Simulation summary

Q: What does r²SCAN give for Mg3CuO4 in Cm?
A: The computed VBM–CBM gap is 0.00 eV.

Q: What does WC give for Cs2MnTe2 in Ibam?
A: The computed VBM–CBM gap is 1.05 eV.

Task: estimate the r2SCANh result for 2H-CuGaO2 in P63/mmc.
Answer: computed VBM–CBM gap 2.11 eV
In experiments on CuGaO2 (delafossite), the optical gap is 3.6 eV (direct absorption edge).

Task: estimate the GW (G0W0@PBE) result for wurtzite MgTe (+1% biaxial strain in the (0001) plane).
Answer: computed VBM–CBM gap 3.44 eV
Experiment gives unstrained MgTe (β, wurtzite, P63mc) a band gap of 3.49 eV (direct).

Task: estimate the GFN1-xTB (tight binding) result for rhombohedral WS2 (+1.6% uniaxial strain along [11-20]).
Answer: computed VBM–CBM gap 1.67 eV
In the lab, unstrained WS2 (3R, R3m) shows an optical gap of 2.07 eV.

Task: estimate the r2SCAN+D3(BJ) result for α-SnO in P4/nmm (+2% biaxial strain in the (001) plane, other dimensions held).
Answer: computed VBM–CBM gap 0.48 eV
When unstrained SnO (P4/nmm) is measured, the band gap is 0.7 eV (indirect, approximate).

Task: estimate the GW (G0W0@PBE) result for SrCl2 in Pnnm.
Answer: computed VBM–CBM gap 7.99 eV
As measured, SrCl2 (Fm-3m) has a band gap of 7.5 eV (Cl K and L2).

Task: estimate the HSE06 result for LaNbO4 in P-4m2.
Answer: computed VBM–CBM gap 2.79 eV
Measurements on LaNbO4 (monoclinic fergusonite, C2/c) find a band gap of 4.35 eV (powder, UV-vis diffuse reflectance).

Task: estimate the RPBE result for ordered Sc0.75Al0.25N in Cmmm.
Answer: computed VBM–CBM gap 0.31 eV

Task: estimate the GFN1-xTB (tight binding) result for zinc-blende Si0.5Ge0.5 (-2% uniaxial strain along [111]).
Answer: computed VBM–CBM gap 0.20 eV
In experiments on Si0.5Ge0.5 (alloy, amorphous), the optical gap is 1.43 eV (film, hydrogenated a-Si,Ge:H, about 50 at.% Ge, magnetron sputtered, Tauc plot).

Task: estimate the PBEsol result for Hf2N2Se in P-3m1 (on the lattice of Hf2N2S).
Answer: computed VBM–CBM gap 0.49 eV

Q: What does r²SCAN give for Sr2AlNbO6 in P4/mmm (on the lattice of Sr2ScNbO6)?
A: The computed VBM–CBM gap is 1.05 eV.